First-principles data

formula; symmetry; case; theory; remark; result; measured
MnP-type zirconium monotelluride; -; (010) surface, 3.7 Å film; LDA; -; work function 4.18 eV; -
Ba2 Ge2 In1 Mg1; Pmm2, No. 25; Cd(Mg), 1 in 4; r²SCAN; -; density of states within about 0.4 eV of the Fermi level 0.412 states/eV per atom; -
CrOCl (chromium(III) oxychloride); Pmmn, No. 59; -; HSE06; -; magnetic moment 1.00 μB/atom; -
Si5 Sn1; Imm2, No. 44; (010) surface, 11.9 Å film, hydrogen-capped; PW91; -; theoretical band gap 0.61 eV; -
wurtzite GaN; P63mc; (10-10) surface, 11.0 Å film; HSE06@PBE; -; electron affinity 3.68 eV; electron affinity = 4.06 eV ((10-10) face, scanning tunnelling spectroscopy in vacuum)
Ga4 In1 P5; Cm, No. 8; -; r²SCAN; -; shortest distance between two atoms 2.348 Å; -
C1 Nb2 S1; Imm2, No. 44; (010) surface, 6.4 Å film; PBE; -; work function 4.89 eV; -
Cd3 Mg1 S4; P21/m, No. 11; P(S) (next to 6 Cd), 1 in 16; MACE-MPA-0 (machine-learned potential); -; substitution energy 1.65 eV; -
Ge1 Hf1 O8 Ti1 Zr1; Pm, No. 6; -; PBEsol; -; hole mass (harmonic mean over directions) 1.830 m_e; -
Ba1 Hf1 O6 Sr1 Zr1; P4/mmm, No. 123; V(Sr)^{×} (site 1 of 2), 40-atom cell, from the pure elements; PET-OMat-S (machine-learned potential); -; formation energy 7.80 eV; -
Cd1 Mg1 Te2; P3m1, No. 156; (11-20) surface, 4.6 Å film; PBEsol; -; surface energy 0.27 J/m2; -
ferroselite (iron diselenide); -; Fe(i)^{×}, 24-atom cell; PBE; doubtful; theoretical gap between filled and empty levels 0.000 eV; -